Calculated properties

With r²SCAN+rVV10, we obtain for rhombohedral Na4Rb2O3 (space group R-3m) a shear elastic modulus of 9.1 GPa and an elastic modulus (E) of 23.3 GPa.
Calculations on ilmenite TiCoO3 with r²SCAN+U yield a formation energy of -2.51 eV/atom. In experiments on it, the formation enthalpy is -1207.5 kJ/mol (trigonal, 298 K).
With DFT-PBE, we obtain for OsGa3 (space group P42/mnm) a magnetic moment per atom of 0.00 μ_B/atom.
With r²SCAN+rVV10, we obtain for trigonal Mn2CaSb2 (space group P-3m1) a maximum on-site magnetic moment of 4.22 μB and a net magnetization of 0.00 T. Experimentally, it has an ordered moment of 3.4 μB (for Mn, neutron diffraction).
Calculations on tetragonal PtMn (space group I41/amd) with DFT-PBE yield a magnetic moment per atom of 0.00 μ_B/atom.
With DFT-r2SCAN, we obtain for monoclinic MgB2O4 (space group P21/c) a theoretical density of 2.87 g/cc and an E_coh per atom of 6.34 eV/atom.
With DFT-r2SCAN, we obtain for Pt2ZnGa3 (space group P-4m2) a shear elastic modulus of 19.9 GPa and an elastic modulus (E) of 56.9 GPa.
With DFT-HSE06, we obtain for tetragonal Ti2La2O5Te2 (space group I4/mmm) an atomic volume of 19.6 Å³ per atom.